Computed values

InGa₂AlAs₄ in #111
functional: DFT-LDA
computed minimum direct band gap: 0.478 eV

CrB-type CaSi
functional: GGA-PBEsol
near-Fermi-level density of states (DOS, window half-width ≈ 0.2 eV): 0.462 states/eV per atom
direction-averaged ωp: 3.035 eV
direction-averaged ρλ: 23.99 10⁻¹⁶ Ω m²

AlPt in Pm-3m, on the lattice of ScPt
functional: WC
remark: doubtful
average vF: 9.677 10⁵ m/s

TaVGe in #156
functional: rev-vdW-DF2
remark: doubtful: it includes the strain energy of another functional's geometry
E_f: 0.13 eV/atom

Ti2Cd in I4/mmm, +0.8% biaxial strain in the (001) plane
functional: MACE-MPA-0 (machine-learned potential)
elastic strain energy: 0.904 meV/atom
direction-averaged in-plane stress σip (positive for tension): 0.962 GPa

rock-salt CsBr in #225
functional: GGA-PBE
Voigt-Reuss-Hill Poisson ratio ν_VRH: 0.288
longitudinal wave speed cL in a polycrystal: 2.216 km s⁻¹
transverse acoustic velocity vT in polycrystalline form: 1.209 km s⁻¹
ΘD (elastic): 108.8 K
expt.: CsBr (CsCl structure, Pm-3m): longitudinal speed of sound = 2.464 km/s (polycrystal, derived from elastic constants and density, VRH average); CsBr (CsCl type, Pm-3m): transverse speed of sound = 1.413 km/s (single crystal, 286 K, Hill average of single-crystal constants, ultrasonic pulse); CsBr (Pm-3m): Debye temperature = 151 K; CsBr (cubic, Pm-3m): Poisson's ratio = 0.26 (polycrystal, 293 K)

BN in #42, at a pressure of 1 GPa
functional: r2SCAN meta-GGA
electron effective mass: 0.46 m_e

SiC in #156, at a pressure of 2.5 GPa
functional: Tersoff (force field)
cell volume per atom: 10.0 Å³ per atom
expt.: SiC (27-layer polytype, R3m) at ambient pressure: volume = 10.34 Å³/atom (diffraction)

AlB2-type ZrB₂
functional: SCAN
E_f: -1.05 eV/atom
expt.: formation enthalpy = -76 kcal/mol

ordered ZnS₀.₅Se₀.₅ in #156
functional: PET-OMAD-S (machine-learned potential)
bulk modulus B: 70 GPa

CsCl-type BePd
functional: GGA-PBEsol
cell volume per atom: 11.0 Å³ per atom
expt.: volume = 11.13 Å³/atom (diffraction)

CaAg₃ in #221
functional: PET-OMAD-S (machine-learned potential)
cell volume per atom: 19.6 Å³ per atom